Within r2SCAN, Mg2AuInS4 (I-42m) is found to have a volume of 23 Å³ per atom. Within r2SCAN, Co2Pd6Ni (Fmmm) is found to have a volume of 14 Å³ per atom. Within HSEsol, NbCoNiCu (Pmmm) is found to have a volume of 12 Å³ per atom. Within r2SCAN, HfTiN2O (I4mm) is found to have a volume of 16 Å³ per atom. RhPtNiGa (F-43m) (+1.5% (110) biaxial strain) was studied in r2SCAN, where its volume equals 14 Å³ per atom. Y3Li4Ge4 (Immm) was studied in HISS, where its volume equals 19 Å³ per atom. AgAu<sub>4</sub>SbSn<sub>2</sub> (Pmm2) was studied in SG4, where its volume equals 20 Å³ per atom. Bi<sub>2</sub>SO<sub>5</sub> (Cm) (at 5 GPa) was studied in HSE06, where its volume equals 13 Å³ per atom. InAl3PAs3 (Pmm2) was studied in MACE-MPA-0 (machine-learned potential), where its volume equals 24 Å³ per atom. Within HSE06, Cd<sub>5</sub>ZnSSe<sub>5</sub> (P3m1) is found to have a volume of 27 Å³ per atom. As measured, MgPSe3 (R-3) has a volume of 23.91 Å³/atom (diffraction). MgPSe<sub>3</sub> (R-3) was studied in LDA, where its volume equals 22 Å³ per atom. Within PBEsol, Cu<sub>2</sub>CdO<sub>4</sub> (I4<sub>1</sub>/a) (+1.5% (001) biaxial strain) is found to have a volume of 11 Å³ per atom.